First-principles data

PbCr4O9 (P2/c, No. 13) by PBE+U => a-axis length 7.507 Å, b 5.024 Å, unit-cell edge length c 10.46 Å, angle between the a and c axes of the conventional cell 129.6 degrees
SiGe (Cm, No. 8), -2.4% uniaxial strain along [010] by DFT (PBEsol) => elastic strain energy 5.821 meV/atom, uniaxial stress σ (positive in tension) -3.632 GPa
LuCuSSe (I4_1md, No. 109) by DFT (r2SCAN) => volumetric mass density 7.115 g/cm^3, avg. NN distance rNN 2.473 Å, a-axis length 5.358 Å, unit-cell edge length c 11.37 Å, average Cu-site bond length (5 nearest neighbors) 2.665 Å
Cd2TiSiO6 (Fm-3m) by r2SCAN+D3(BJ) => directionally averaged hole effective mass (harmonic mean) 1.369 m0, Hill shear modulus 113.8 GPa, Hill Young's modulus EH 294.0 GPa, elastic modulus C11 362.9 GPa, elastic modulus C12 171.5 GPa
CoWP (Pnma, No. 62), -0.5% uniaxial strain along [010] by DFT (r2SCAN) => maximum first-shell Co–neighbour separation r_max 2.310 Å, mean ε_trans 0.163 %
SbVO4 (Cmmm, No. 65) by HSE03 => largest on-site spin moment 1.515 μ_B
2H-CuInO2 (P6_3/mmc, No. 194), +1.6% biaxial strain in the (11-20) plane by PET-MAD-S 1.6+D3(BJ) (machine-learned potential) => volume per atom 13.7 Å³ per atom; vs measured: unstrained CuInO2 (R-3m): volume = 13.60 Å³/atom (diffraction)
GeSn2N4 (P2_1/m, No. 11) by AM05 (remark: doubtful: it includes the strain energy of another functional's geometry) => formation energy 0.14 eV/atom